According to PBEsol, sodium gallate [R-3m] has an average volume per atom of 10.3 Å3/atom. Experiment gives NaGaO2 (Pna21) a volume of 13.12 Å³/atom (diffraction).
According to r2SCAN, a (101) slab of CdIr2Y2 [Immm] has a specific surface energy of 1.38 J/m2.
At the DFT code (PBEsol) level, Si: silicon with 5 H added, structure 4779f5 shows an energy relative to the starting structure of -0.98 eV.
According to r2SCAN, BaCaSiO4 [Pnma] has a density of 4.35 g cm⁻³, a decomposition energy ΔE_d (compound minus competing phases) of 24 meV/atom and a cohesive energy of the solid of 6.16 eV atom⁻¹.
At the r²SCAN+rVV10 level, Rb3S4Ta [I-43m] shows a formation energy per atom of -1.45 eV atom⁻¹.
At the r2SCAN level, 6H-perovskite Ba3MgO9Sb2 shows a formation energy per atom of -2.53 eV atom⁻¹.
According to r2SCAN, BaPt2Si2 [I4/mmm] has a net magnetization of 0.00 μB/atom.
At the DD-r²SCANH with spin-orbit coupling level, Al3GaO8Zn2 [R-3m] shows a calculated band gap of 7.16 eV.
At the PBE level, a (10-13) slab of BaCuSi [P63/mmc] shows a specific surface energy of 0.71 J/m2.
At the PET-MAD, on a structure that it relaxed and DFT didn't level, a (100) slab of IrMoPd [P2/m] shows a MLIP adsorption energy E_ads of H at the MLIP-relaxed geometry of -0.45 eV, a CO adsorption energy from relaxation with a machine-learned potential of -1.39 eV and a ΔE_H* − ΔE_CO* (ML potential, structure optimized with the same potential) of 0.94 eV.
At the r2SCAN level, dicalcium phosphate [C2] shows a calculated direct gap E_g^dir of 6.46 eV.
According to VASP (PBEsol with hybrid band edges), WS2, doped with 10^17.6 cm⁻³ Nb, grown at 700 °C with anion share 0.6 (remark: in holes, at the solubility limit) has a base-10 logarithm of the doping limit per cm³ of 19.36.
At the DFT code (PBEsol) level, HfO2: the (−111) surface of monoclinic HfO2 with 1 C, 2 F and 3 H added, structure e04a13 shows an energy relative to the starting structure of -6.31 eV.
At the r2SCAN level, Lu2Ni2O7 [Fd-3m] shows a formation energy per atom of -2.29 eV atom⁻¹.
At the r2SCAN level, CaNd2Pd2 [P4/mbm] shows an average volume per atom of 26.0 Å3/atom.
At the r2SCAN level, the (10-1) surface of NbP2 [C2/m] shows a specific surface energy of 1.23 J/m2.